tetragonal MgRb2GeTe4 in I-42m, -0.8% equibiaxial strain in (100)
functional: GGA-PBEsol
atomic volume: 34 Å^3/atom

triclinic SiGe3N4O2 in P1
functional: MS1
atomic volume: 13 Å^3/atom

orthorhombic TaHfMo2P4 (tantalum hafnium molybdenum phosphide) in Pmm2
functional: LDA
atomic volume: 15 Å^3/atom

rhombohedral intermetallic Ta2FeZn3 in R-3m
functional: MACE-MPA-0 (machine-learned potential)
remark: not the ground state
atomic volume: 15 Å^3/atom

trigonal intermetallic CaScLi2Ga2 in P-3m1
functional: BEEF-vdW
atomic volume: 21 Å^3/atom

trigonal Mo2HfSi2C5 in P3m1
functional: r²SCAN+SOC
atomic volume: 12 Å^3/atom

Ge7C in Cm
functional: HSE
atomic volume: 20 Å^3/atom

orthorhombic intermetallic IrRu in Pmmn
functional: GGA-PBEsol
atomic volume: 14 Å^3/atom

monoclinic MgTeSe4 in P2/c
functional: GGA-PBEsol
atomic volume: 26 Å^3/atom

orthorhombic Al6As5Sb in C222
functional: PET-OMAD-S+D3(BJ) (machine-learned potential)
atomic volume: 23 Å^3/atom

tetragonal In2AlGaTe4 (indium aluminum gallium telluride) in I-42m
functional: rVV10
atomic volume: 32 Å^3/atom

hexagonal CsY2TlSe4 (cesium yttrium thallium selenide) in P-6m2, +1% strain applied along the [0001] axis
functional: GGA-PBEsol
atomic volume: 30 Å^3/atom

tetragonal YNiHgGe2 (yttrium nickel mercury germanide) in I-4m2
functional: SCAN
atomic volume: 18 Å^3/atom

tetragonal AgCuTl2S4 (silver copper thallium sulfide) in I-42m, +3.6% equibiaxial strain in (001)
functional: r²SCAN
atomic volume: 24 Å^3/atom

Cs2BaSrF6 in Fm-3m
functional: MS1
atomic volume: 24 Å^3/atom

tetragonal LiAlI4 (lithium tetraiodoaluminate) in I-4
functional: SG4
remark: doubtful: it relaxed to a cell whose proportions differ from the given one's by over 8%
atomic volume: 42 Å^3/atom

rhombohedral Mg2HfTiO6 (magnesium hafnium titanium oxide) in R3, -1.5% strain applied along the [0001] axis
functional: GGA-PBEsol
atomic volume: 11 Å^3/atom

cubic intermetallic CoZn in Pm-3m
functional: GGA-PBEsol
atomic volume: 11 Å^3/atom

tetragonal intermetallic RhSn2 in I4/mcm
functional: optB88-vdW
atomic volume: 21 Å^3/atom
observed: volume = 19.25 Å³/atom (diffraction)

orthorhombic B6N5P in Pmm2
functional: GFN1-xTB (tight binding)
atomic volume: 7 Å^3/atom

orthorhombic Mo6B3C in Amm2
functional: vdW-DF
atomic volume: 12 Å^3/atom

rhombohedral CdPb3STe3 in R3m
functional: PET-OMAD-S (machine-learned potential)
atomic volume: 30 Å^3/atom

rhombohedral Ag3AuSe2 (silver gold selenide) in R32, +1% strain applied along the [11-20] axis
functional: r²SCAN
atomic volume: 22 Å^3/atom
observed: unstrained Ag3AuSe2 (I4132): volume = 20.62 Å³/atom (diffraction)

monoclinic Ba2LaBiO6 (barium lanthanum bismuth oxide) in C2/m, -4.5% strain applied along the [010] axis
functional: PET-OMAD-S+D3(BJ) (machine-learned potential)
atomic volume: 16 Å^3/atom

monoclinic intermetallic Mg3ZnCd in Cm
functional: rMS-RPBEl
atomic volume: 21 Å^3/atom

rhombohedral CsAgF6 (cesium silver fluoride) in R-3m, under 1.5 GPa pressure
functional: GGA-PBEsol
atomic volume: 17 Å^3/atom

tetragonal ScRbF2Cl2 in P4/mmm
functional: BEEF-vdW
atomic volume: 25 Å^3/atom

tetragonal intermetallic NiAg3 in P4/mmm
functional: WC
atomic volume: 15 Å^3/atom

tetragonal intermetallic CaY2Pt3 in P4/mmm
functional: optB88-vdW
atomic volume: 21 Å^3/atom

rhombohedral Ba2LaRuO6 (barium lanthanum ruthenium oxide) in R-3
functional: MACE-MPA-0 (machine-learned potential)
remark: not the ground state
atomic volume: 16 Å^3/atom
observed: Ba2LaRuO6 (P-1): volume = 15.59 Å³/atom (diffraction)

rhombohedral Zn2AlBiO6 (zinc aluminum bismuth oxide) in R3
functional: r²SCAN
atomic volume: 11 Å^3/atom

ZnWO4 in P2/c
functional: PET-OMAD-S (machine-learned potential)
atomic volume: 11 Å^3/atom
observed: volume = 11.07 Å³/atom (293 K, diffraction)